{"compound": "MgZn4O5", "space_group": "Cm, no. 8", "system": "(100)-plane biaxial strain: -0.5%", "method": "DFT (PBEsol)", "calculated band gap [eV]": 1.03, "lab value": "Mg0.2Zn0.8O (wurtzite, P63mc): band gap = 3.58 eV (film, 300 K, UV-Vis transmittance and reflectance)"}
{"compound": "Al2O3", "space_group": "R3m", "system": "+2.4% uniaxial strain along [0001]", "method": "PET-MAD-S 1.6+D3(BJ) (machine-learned potential)", "lowest optical phonon at the zone centre (negative if imaginary) [cm⁻¹]": 218.6}
{"compound": "pyrophanite (MnTiO3)", "space_group": "R-3, no. 148", "method": "WC", "remark": "not the ground state", "net moment [μB/atom]": 1.00}
{"compound": "Ca2MgH4Bi2O10", "space_group": "P-1, no. 2", "method": "MACE-MPA-0 (machine-learned potential)", "lowest optical phonon at the zone centre (negative if imaginary) [cm⁻¹]": 78.40}